First-principles data

γ-TiAl (P4/mmm) (-2.4% uniaxial strain along [110]) was studied in EAM (force field), where its atomic volume equals 17 Å³/atom.

epsilon-zirconium(II) hydride (16 GPa) was studied in PET-MAD-S 1.6 (machine-learned potential), where its atomic volume equals 8 Å³/atom. Experiment gives ZrH2 (I4/mmm) at ambient pressure a volume of 9.25 Å³/atom (diffraction).

Within PBEsol, trinickel silicide (Pm-3m, #221) (under uniaxial strain of -1.6% in the [110] direction) is found to have an atomic volume of 10 Å³/atom.

inverse perovskite Ca3NTl was studied in PET-OMAD-S (machine-learned potential), where its atomic volume equals 23 Å³/atom.

Within PET-OMAD-S (machine-learned potential), rutile-type silicon(IV) oxide (under uniaxial strain of +2% in the [100] direction) is found to have an atomic volume of 8 Å³/atom. Measurements on unstrained SiO2 (P42/mnm) find a volume of 7.75 Å³/atom (diffraction).

WCSi (I4mm) was studied in AM05, where its atomic volume equals 12 Å³/atom.

HgGa<sub>2</sub> (Fm-3m, #225) was studied in PBE, where its atomic volume equals 23 Å³/atom.

Within PET-MAD-S 1.6 (machine-learned potential), zinc-blende ZnSe (F-43m) (-1.5% biaxial strain in the (001) plane) is found to have an atomic volume of 22 Å³/atom. Experiment gives unstrained ZnSe (F-43m) a volume of 22.55 Å³/atom (diffraction).